DFT results

With PET-OMat-S (machine-learned potential), we obtain for Al4Pt5PdSr2 in Cmmm a compression modulus of 114 GPa.
Calculations on Ti4NiAl5 in P4/mmm with optB88-vdW (remark: doubtful: it includes the strain energy of another functional's geometry) yield a formation enthalpy of -0.48 eV atom⁻¹.
With DFT (r2SCAN), we obtain for GaAl2Zn3Au3Zr3 in P-1 (constrained to the Ti3Au3Zn3Al2Ga lattice) a DOS within ~0.4 eV of E_F of 0.411 states/eV per atom.
With DFT (PBEsol), we obtain for V2OH2F2 in C2/c (shear strain of +1.2% between the [010] and [001] directions) an electron effective mass m* of 2.08 mₑ.
Calculations on Mg4HgSe5 in R-3m with B3PW91 yield an optical absorption threshold at 10 per micron of 3.121 eV, a R(589 nm) of 22.88 %, a refractive index at 589 nm of 2.833, a k at 589 nm of 0.024, a refractive index at 193 nm of 2.921 and a k at 193 nm of 2.278.
With MACE-MPA-0 (machine-learned potential), we obtain for SnInNaTe4 in I-4 (remark: without LO-TO splitting) a top zone-centre optical mode of 176 1/cm.
With DFT (r2SCAN), we obtain for La2WO6 in Pmn21 (-2.25% biaxial strain in the (001) plane, other dimensions held) a lowest optical phonon frequency at Γ (imaginary shown as negative) of 32.05 1/cm, a ⟨ε_∞⟩ of 4.387 and a direction-averaged n(0) of 2.095.
Calculations on Cd2Pb3S5 in I4/mmm (under biaxial strain of +1.5% in the (100) plane) with HISS+SOC yield an electron effective mass m* of 0.21 mₑ.
Calculations on Pt2Co20FeMn in Amm2 with DFT (PBEsol) (remark: doubtful: the cells may be in different spin or electronic states, so their differences needn't come from the stated change) yield a magnetic moment of 1.54 μ_B/atom.
With DFT-LDA, we obtain for BaNiPb3 in I4mm a formation enthalpy of -0.37 eV atom⁻¹.
With AM05, we obtain for GaNi6Mg in P4/mmm a DOS within ~0.2 eV of E_F of 1.027 states/eV per atom, a spin polarisation of the electronic states near the Fermi level of -47.68 % and a maximum local spin moment of 0.371 μB.
Calculations on RuHf7 in I4/mmm with rSCAN (remark: doubtful: it includes the strain energy of another functional's geometry) yield a formation enthalpy of -0.02 eV atom⁻¹.
With B1WC, we obtain for BaGe2Te3 in P-3m1 (constrained to the BaSn2Te3 lattice) a calculated smallest direct gap of 1.718 eV.
Calculations on AgNi2Pd4Co in P4mm (constrained to the CoPd4Ni2Cu lattice) with DFT (PBEsol) yield a magnetic moment of 0.57 μ_B/atom.
Calculations on Kr in P6_3/mmc (at p = 8 GPa) with HSE06+BSE yield a n at 589 nm including e–h interaction of 1.754. In the lab, Kr (solid, Fm-3m) at ambient pressure shows a refractive index of 1.346 (at 546.1 nm, solid at the triple point).
Calculations on Ca2TaO4 in I4/mmm with hybrid DFT (HSE06) yield a calculated E_gap of 0.00 eV.
Calculations on C14H12N2Se4 in P-1 (at p = 2 GPa) with rVV10 yield a V/N of 10.7 Å3/atom.
With rVV10, we obtain for C6H16I2N2Pd in C2/c (at p = 4 GPa) (remark: doubtful: the cell isn't fully relaxed) a V/N of 9.2 Å3/atom. In experiments on C6H16I2N2Pd (C2/c) at ambient pressure, the volume is 10.84 Å³/atom (100 K, diffraction).
With r2SCAN+D3(BJ)-ATM, we obtain for C8H10Se4 in P2_1 a hole conductivity effective mass (directional harmonic mean) of 1.740 mₑ.
With hybrid DFT (HSE06), we obtain for Pd5CoC2 in C2 a V/N of 12.4 Å3/atom.
With HSEsol, we obtain for PdS2Br6 in P-1 (constrained to the PdSe2Br6 lattice) a calculated E_gap of 2.40 eV.
Calculations on Sn3GeTe4 in P2/c (+1.5% uniaxial strain along [001]) with mBJ yield an optical absorption threshold at 10 per micron of 0.884 eV, a R(589 nm) of 69.50 %, a refractive index at 589 nm of 3.560, a k at 589 nm of 5.088, a refractive index at 193 nm of 1.377 and a k at 193 nm of 1.728.
With sX-LDA, we obtain for NiCs2BrCl5 in I4mm (under biaxial strain of -1.2% in the (001) plane) a calculated E_gap of 1.38 eV.
Calculations on kyanite (Al2SiO5) with DFT (r2SCAN) yield an electron effective mass m* of 0.42 mₑ.